First-principles data

derived from diffusion Monte Carlo on cohesion (with LDA's fixed nodes) and from the RPA on formation and cohesion (on r2SCAN's orbitals) predicts that Mg2BaSb2 in No. 164 has a shortfall of the RPA's cohesive energy of -0.01 eV per atom. the RPA on the volume (on r2SCAN's orbitals) predicts that LaAlSi2 in P-3m1 has a volume by the RPA of 21.56 Å³ per atom. Experimentally, it has a volume of 21.80 Å³/atom (diffraction). DFT (r2SCAN) gives CaBeSbH in P3m1 a volume of 17.3 Å³ per atom. DFT (r2SCAN) predicts that half-Heusler AlLiSi has a volume of 17.3 Å³ per atom. In experiments on AlLiSi (F-43m), the volume is 17.38 Å³/atom (diffraction). r2SCAN+rVV10 gives CaSr4Cl10 in No. 87 a net magnetic moment of 0.00 μB per atom. DFT (r2SCAN) gives Y3Ni6Zn5 in Immm a density of 7.24 g/cm³, an energy above competing phases of 29 meV/atom, a cohesive energy of 3.79 eV/atom and a states at Fermi level of 0.62 per eV per atom. DFT (r2SCAN) gives GdNi2 in Fd-3m a volume of 15.2 Å³ per atom. DFT (r2SCAN) gives Co10RuB3 in Fm-3m a shear modulus of 102 GPa and a Young's modulus of 268 GPa. DFT (r2SCAN) gives the (212) surface of TiFePt2 in P4/mmm a work function of 4.48 eV. DFT (r2SCAN) predicts that Mn2Sr2O5 in No. 55 has a bulk modulus of 123 GPa. r2SCAN+rVV10 predicts that NaCl-type strontium sulfide(1 0 0) has a surface energy of 0.57 J/m². r2SCAN+U gives MoCu2O5 in No. 12 a density of 4.69 g/cm³ and an energy above competing phases of 28 meV/atom.